First-principles data

Within r²SCAN, CsSc(SO4)2 (space group #164) is found to have a net spin moment of 0.00 μB per atom.
VMoBr6 (space group #174) was studied in r2SCAN+rVV10, where its net spin moment equals 0.00 μB per atom.
Within r²SCAN, Nb3C2N (space group #193) is found to have a net spin moment of 0.00 μB per atom.
Within r2SCANh, MgBeH4 (space group #82) is found to have a net spin moment of 0.00 μB per atom.
CeRhBi (space group Pnma) was studied in r²SCAN, where its net spin moment equals 0.00 μB per atom.
LiCuB2Se4 (space group #82) was studied in HSE06, where its net spin moment equals 0.00 μB per atom.
HfVCN (space group #129) was studied in r²SCAN, where its net spin moment equals 0.00 μB per atom.
Within PBE, WMnFe2 (space group #216) is found to have a net spin moment of 1.26 μB per atom.
Within r²SCAN, KCuVO4 (space group C2/c) is found to have a net spin moment of 0.00 μB per atom.
Y3SbSe6 (space group P21/m) was studied in r2SCAN+D4, where its net spin moment equals 0.00 μB per atom.
CsMnFeS3 (space group #20) was studied in PBE, where its net spin moment equals 0.00 μB per atom.
NdIr2Ge2 (space group #139) was studied in r²SCAN (remark: 4f moments left out), where its net spin moment equals 0.00 μB per atom.
Within r2SCAN+D4, xenotime-type scandium arsenate is found to have a net spin moment of 0.00 μB per atom.
Within PBE, BaGa2Se4 (space group I422) is found to have a net spin moment of 0.00 μB per atom.
RbAg2FeV2O8 (space group #147) was studied in r2SCAN+U, where its net spin moment equals 0.00 μB per atom.
Within r²SCAN, NaNi2TeO6 (space group C2) is found to have a net spin moment of 0.00 μB per atom.
TlNbWO6 (space group #46) was studied in r²SCAN, where its net spin moment equals 0.00 μB per atom.
Be6B2C3 (space group #164) was studied in r²SCAN, where its net spin moment equals 0.00 μB per atom.
Pb2HoSI5 (space group #164) was studied in PBE (remark: 4f moments left out), where its net spin moment equals 0.00 μB per atom.
Within r²SCAN, Ce2Mn2Fe15 (space group #166) is found to have a net spin moment of 2.27 μB per atom.
Within PBE, GdMg8 (space group P-3m1) is found to have a net spin moment of 0.00 μB per atom.
Within r2SCAN+rVV10, ZrOTe (space group #166) is found to have a net spin moment of 0.00 μB per atom.
Al2TeS2 (space group #109) was studied in r2SCAN+rVV10, where its net spin moment equals 0.00 μB per atom.
Within PBE, EuIrAl4Si2 (space group P4/mmm) is found to have a net spin moment of 0.00 μB per atom. In the lab, EuIrAl4Si2 (P4/mmm) shows a saturation moment per atom of 0.875 μB (tetragonal ordered KCu4S3-type, single crystal, 2 K, isothermal magnetization).
Mg3Ir2Ga3 (space group P-6m2) was studied in PBE, where its net spin moment equals 0.00 μB per atom.
Within HSEsol, RbNbBr8 (space group I-4m2) is found to have a net spin moment of 0.00 μB per atom.
Ca3NTe (space group #221) was studied in PBE, where its net spin moment equals 0.00 μB per atom.
Within HSE06, NaBeAs (space group #129) is found to have a net spin moment of 0.00 μB per atom.
NiMn2O4 (space group Fd-3m) was studied in r²SCAN, where its net spin moment equals 0.86 μB per atom. When it is measured, the saturation moment per atom is 0.25 μB (spinel).
Within r2SCANh, Li4Ti3O8 (space group #12) is found to have a net spin moment of 0.00 μB per atom.
CeRe4P2 (space group #65) was studied in PBE, where its net spin moment equals 0.00 μB per atom.
Within HSEsol, MgCdS2 (space group #122) is found to have a net spin moment of 0.00 μB per atom.